Simulation summary

Cd3ZnS4 [P-43m], -0.5% biaxial strain in the (001) plane by GGA-PBEsol (remark: doubtful) → mean electronic dielectric constant ε_∞ 6.360
Nb₅C₆ [P6₃/mcm, no. 193] by optB88-vdW (remark: doubtful: it includes the strain energy of another functional's geometry) → E_f -0.18 eV per atom
Mg₆CdZnO₈ [Cmmm, no. 65] by MACE-MPA-0 (machine-learned potential) → mean atomic volume 10.3 A^3/atom
spinel FeCr₂S₄, at 2 GPa by GGA-PBE → magnetic moment 0.29 μB/atom; vs experimental value: FeCr2S4 (spinel, Fd-3m) at ambient pressure: saturation moment per atom = 0.214 μB
Fe3Co3Si2 [R3m] by PBE+D2 (remark: doubtful) → D(E) averaged from about 0.2 eV below to about 0.2 eV above E_F 0.387 states/eV per atom, spin polarization P close to the Fermi level 5.72 %
TaTeSe, nanosheet, +0.8% uniaxial strain in its plane, at right angles to a shortest lattice vector by GGA-PBEsol → D(E) averaged from about 0.2 eV below to about 0.2 eV above E_F 0.889 states/eV per atom, strain energy 0.381 meV/atom, uniaxial stress (tension positive) 0.699 N/m
GeBiSbSe₄, nanosheet by rev-vdW-DF2 → calculated lowest direct band-gap energy E_dir 1.038 eV
HfW2TiO8 [Cmmm], +0.5% uniaxial strain along [001] by GGA-PBE → mean atomic volume 11.6 A^3/atom
LiTaO₃ [P4/mbm, no. 127] by LDA → mean atomic volume 11.0 A^3/atom; vs experimental value: LiTaO3 (R3c): volume = 10.56 Å³/atom (diffraction)
Ge₅Si₂C₃ [R3m, no. 160] by GGA-PBE → E_f 0.49 eV per atom
Pd2GeSi [Pmc21] by r²SCAN → D(E) averaged from about 0.2 eV below to about 0.2 eV above E_F 0.279 states/eV per atom
In₅Ga₃Te₈ [C2, no. 5], +1.5% shear strain between [100] and [010] by r²SCAN → mean nearest-neighbor separation 2.773 Å, d_min(Te–first shell) 2.645 Å, largest Te–ligand distance in the first coordination shell 3.248 Å